At the PET-MAD-S 1.6 (machine-learned potential) level, Si4 Ta1 Ti2 Zr1 (Cmmm) shows a V/N of 15.8 Å3/atom.
At the GGA-PBEsol level, Ga3 N7 Sc4 (Cm) shows a calculated minimum vertical band gap of 1.475 eV.
According to PBE+D3(BJ), S8 Sn1 Ti1 Zr2 (P2/m) (+1.5% strain applied along the [100] axis) has a V/N of 21.3 Å3/atom.
In experiments on PbO (P4/nmm), the smallest direct gap is 2.84 eV (300 K, optical absorption). At the DFT-LDA level, tetragonal PbO shows a calculated minimum vertical band gap of 2.207 eV.
According to GGA-PBEsol, hexagonal WO3 (P6/mmm) (+1% uniaxial strain along [1-100]) has a strain-induced change in total energy of 1.552 meV per atom and a uniaxial normal stress (compression negative) of 3.619 GPa.
According to GGA-PBEsol, Fe1 Nb1 O6 Sr2 (P4/mmm) (+4.5% biaxial strain in (110), no Poisson relaxation) has a total magnetic moment per atom of 0.43 μB/atom.
At the GGA-PBE level, MgHg2Zn3Se6 (P31m) shows a hole effective mass (harmonic mean over directions) of 0.223 m_e.
According to GGA-PBEsol, Cu2GaAlSe4 (I-4) has a V/N of 21.4 Å3/atom.
According to CHGNet 0.3.0 (machine-learned potential), Co2 Mo1 Ta4 W1 (P4/mmm) (biaxial ε∥ = +1.5%, (110) plane) has a strain-induced change in total energy of 2.649 meV per atom and an average in-plane stress (σxx + σyy)/2 (tensile > 0) of 1.780 GPa.
According to DFT-LDA, S1 Se1 Zr1 (C2/m) (remark: doubtful) has an effective mass of electrons of 0.49 m_e.
At the PET-OMAD-S+D3(BJ) (machine-learned potential) level, Hf1 Li8 O6 (R3̄) (biaxial ε∥ = +2.4%, (112̄0) plane) shows a V/N of 8.7 Å3/atom.
According to r²SCAN, Co2 Ni2 Ru1 Si10 (R3m) (biaxial ε∥ = +1.2%, (0001) plane) has an average DOS within approximately ±0.4 eV of the Fermi level of 0.276 states/eV per atom.
At the HSE level, Mn1 Se2 Zn1 (Cm) shows a total magnetic moment per atom of 0.00 μB/atom.
As measured, unstrained GaAs (F-43m) has a volume of 22.59 Å³/atom (diffraction). According to PW91, zincblende GaAs (biaxial ε∥ = -1.6%, (001) plane) has a V/N of 23.7 Å3/atom.
At the MACE-MPA-0 (machine-learned potential) level, Cr3 N1 Pt1 (Pm3̄m) (+3.6% biaxial strain in (111), no Poisson relaxation) shows a strain-induced change in total energy of 27.35 meV per atom and an average in-plane stress (σxx + σyy)/2 (tensile > 0) of 9.700 GPa.
According to GGA-PBE, Au10 Cr1 Hg2 Mg3 (Pmm2) has a formation energy of -0.24 eV per atom.
According to GGA-PBE, Al2 Bi1 La1 O6 (I4̄2m) (biaxial ε∥ = +1.5%, (001) plane) has a strain component in the direction normal to (001) of -1.233 %.
At the CHGNet 0.3.0 (machine-learned potential) level, Mn1 Ni1 (Pm3̄m) (constrained to the BeNi lattice) (remark: without LO-TO splitting) shows a highest Γ-point phonon frequency of 428 cm^-1.
At the r2SCAN+D3(BJ) level, In8TeSSe6 (R3m) (-2% biaxial strain in the (0001) plane) shows an effective mass of electrons of 0.14 m_e.
At the GGA-PBEsol level, Al1 N3 Sc2 (Immm) (biaxial ε∥ = -0.5%, (001) plane) shows an effective mass of electrons of 0.30 m_e.
According to PET-OMat-S (machine-learned potential), C2 Si1 Sn1 (P6₃mc) has a V/N of 13.4 Å3/atom.
Experimentally, Si (Fd-3m) has a volume of 20.02 Å³/atom (diffraction). According to GGA-PBE, beta-tin Si (I41/amd) has a V/N of 15.3 Å3/atom.
According to GGA-PBEsol, ThCr2Si2-type BaFe₂As₂ has an average DOS within approximately ±0.2 eV of the Fermi level of 0.628 states/eV per atom.
Measurements on Al1 O4 Ta1 (C2/m) find a volume of 11.73 Å³/atom (diffraction). At the GGA-PBE level, Al1 O4 Ta1 (P4̄m2) shows a V/N of 10.1 Å3/atom.
According to SCC-DFTB (tight binding), 4H-Ag (P63/mmc) (-0.75% uniaxial strain along [1-100]) has a lowest zone-center optical phonon frequency (negative if imaginary) of 31.60 cm^-1.
Measurements on SiO2 (P6222) at ambient pressure find a volume of 13.23 Å³/atom (diffraction). According to TPSS, beta-quartz SiO₂ (pressure: 5 GPa) has a V/N of 13.5 Å3/atom.
At the DFT-LDA level, Si1 Sn1 (P3m1) shows a calculated E_gap of 0.35 eV.
Experimentally, HfO2 (P21/c) has a volume of 11.53 Å³/atom (diffraction). According to PBE+D3(BJ), m-HfO₂ has a V/N of 11.6 Å3/atom.
According to optB88-vdW, Ba2 Nb1 O6 Ti1 (P4/mmm) (biaxial ε∥ = +2%, (001) plane) has an average DOS within approximately ±0.2 eV of the Fermi level of 0.234 states/eV per atom, a strain-induced change in total energy of 10.55 meV per atom and an average in-plane stress (σxx + σyy)/2 (tensile > 0) of 6.390 GPa.
At the PET-OMAD-S (machine-learned potential) level, C1 Mo1 N2 Nb2 (P3m1) shows a bulk modulus B of 277 GPa.
As measured, SrTiO3 (Pm-3m) has a volume of 11.91 Å³/atom (diffraction). According to AM05, cubic perovskite SrTiO₃ has a V/N of 11.9 Å3/atom.
In experiments on Ba1 S3 Ti1 (P63/mmc), the volume is 22.92 Å³/atom (diffraction). According to DFT-LDA, Ba1 S3 Ti1 (P4mm) (remark: doubtful) has a V/N of 21.0 Å3/atom.